Simulation summary

PBE run on NaInO [P4/mmm] finished: near-Fermi-level density of states (DOS, window half-width ≈ 0.2 eV) = 0.223 states/eV per atom
MACE-MPA-0 (machine-learned potential) run on B20 manganese monosilicide [P2₁3], under uniaxial strain of -0.8% in the [111] direction finished: E(ε) − E(0) = 0.678 meV/atom, uniaxial stress (tension positive) = -2.300 GPa
rev-vdW-DF2 run on ordered Sn₀.₅Ge₀.₅S [Pmn2₁] finished: atomic volume = 22.7 Å³ per atom
PET-OMAD-S (machine-learned potential) run on Al₂Ga₂N₃P [Pm] finished: atomic volume = 12.9 Å³ per atom
PET-OMat-S (machine-learned potential) run on spinel CdIn2O4 [Fd-3m], +2.25% biaxial strain in the (110) plane, other dimensions held finished: E(ε) − E(0) = 12.44 meV/atom, average in-plane stress (tensile positive) = 5.788 GPa
PBEsol run on Al₄IrPt₃ [R3], under uniaxial strain of -2% in the [0001] direction finished: atomic volume = 14.2 Å³ per atom
PBE run on Cu₂H₂OS [Pm] finished: D_calc = 4.131 g/cm³, average nearest-neighbor distance = 1.487 Å, lattice parameter a = 4.295 Å, unit cell dimension b = 3.760 Å, lattice angle β of the conventional cell = 90.04 °, average distance from the Cu site to its first coordination shell = 2.148 Å
LAK run on magnesium sulfide [P6₃mc] finished: directional harmonic mean hole mass ⟨1/m_h*⟩⁻¹ = 0.871 m₀
r2SCAN run on HfTaMoC3 [P-3m1], -2.25% uniaxial strain along [11-20] finished: near-Fermi-level density of states (DOS, window half-width ≈ 0.4 eV) = 0.327 states/eV per atom, E(ε) − E(0) = 9.173 meV/atom, uniaxial stress (tension positive) = -11.55 GPa
LDA run on TiNbMo2 [Imm2], +2.4% biaxial strain in the (001) plane finished: near-Fermi-level density of states (DOS, window half-width ≈ 0.2 eV) = 0.947 states/eV per atom
r2SCAN run on HfTiPb₂O₆ [P4/mmm] finished: atomic volume = 13.1 Å³ per atom
PET-OMAD-S (machine-learned potential) run on rock-salt AgBr [Fm-3m], started as rocksalt finished: atomic volume = 22.9 Å³ per atom; vs lab value: volume = 24.07 Å³/atom (diffraction)
r2SCAN run on Ni₂Co₃Si₁₀ [Immm], +2% (001) biaxial strain, out-of-plane dimension fixed finished: near-Fermi-level density of states (DOS, window half-width ≈ 0.4 eV) = 0.212 states/eV per atom, E(ε) − E(0) = 13.08 meV/atom, average in-plane stress (tensile positive) = 8.057 GPa
PBEsol run on cesium lead chloride [R3m], +1% (0001) biaxial strain finished: strain along the (0001) plane normal = -1.492 %
PBE run on GeZr3O8 [P-4m2] finished: atomic volume = 11.3 Å³ per atom; vs lab value: GeZr3O8 (I-42m): volume = 10.91 Å³/atom (diffraction)
Stillinger-Weber (force field) run on WMoS2Se2, sheet, +3.2% uniaxial strain along a shortest lattice vector, other dimensions held (remark: without LO-TO splitting) finished: top zone-centre optical mode = 466 cm-1
PBE run on Mg3SSe2 [I-4m2] finished: computed electronic band gap = 2.81 eV
LDA run on Co3Ir [P-6m2] (remark: doubtful: it includes the strain energy of another functional's geometry) finished: ΔE_f = 0.10 eV per atom
PBEsol run on Al₅CuTa₂ [P4/mmm] (remark: doubtful: it includes the strain energy of another functional's geometry) finished: ΔE_f = -0.19 eV per atom
rev-vdW-DF2 run on MoWSeTe₃ [P3m1], +2.4% (0001) biaxial strain finished: lattice parameter a = 3.571 Å, lattice parameter c = 13.67 Å, D_calc = 8.159 g/cm³, average nearest-neighbor distance = 2.696 Å, d_min(Mo–first shell) = 2.592 Å, longest Mo–neighbour distance in the first coordination sphere = 2.753 Å
revPBE run on ordered Ta₀.₅Nb₀.₅C [P4/mmm] finished: near-Fermi-level density of states (DOS, window half-width ≈ 0.2 eV) = 0.336 states/eV per atom, average band velocity magnitude at E_F = 8.669 10⁵ m/s
HSE06@PBE run on Zn₂SiGeP₄ [Pc], +3.6% (010) biaxial strain, out-of-plane dimension fixed finished: computed E_g^dir = 1.879 eV
PET-OMat-S (machine-learned potential) run on AlMoCo4 [F-43m] finished: ΔE_f = -0.07 eV per atom
HSE06@PBE run on Ga5AlP6 [P3m1], on the lattice of Ga5AlAs6 finished: computed E_g^dir = 1.414 eV
PBE run on Re₂ZrHfSi₂ [Amm2] finished: atomic volume = 16.0 Å³ per atom
HSEsol run on vanadium diselenide, two-dimensional crystal (remark: doubtful: this k-mesh is coarse for a metal) finished: work function = 5.10 eV
PBEsol run on GdScO₃ [P3m1] finished: total magnetic moment per atom = 1.40 Bohr magnetons per atom
SCAN run on HfTaN₂ [P4/mmm] finished: average band velocity magnitude at E_F = 10.55 10⁵ m/s
PBE run on VTa₃C₂ [P6₃/mmc] finished: total magnetic moment per atom = 0.18 Bohr magnetons per atom
LDA run on SnTiPbSrO₆ [Pmm2], -1.5% (001) biaxial strain finished: lattice parameter a = 5.474 Å, unit cell dimension b = 5.483 Å, lattice parameter c = 4.101 Å, D_calc = 7.521 g/cm³, average nearest-neighbor distance = 2.037 Å, d_min(Sr–first shell) = 2.623 Å
PBEsol run on Fe₄Ba₂S₃Se₃ [Amm2] (remark: doubtful) finished: ΔE_f = -0.93 eV per atom
PET-MAD-S 1.6 (machine-learned potential) run on In5GaAs6 [Cm] finished: ΔE_f = -0.38 eV per atom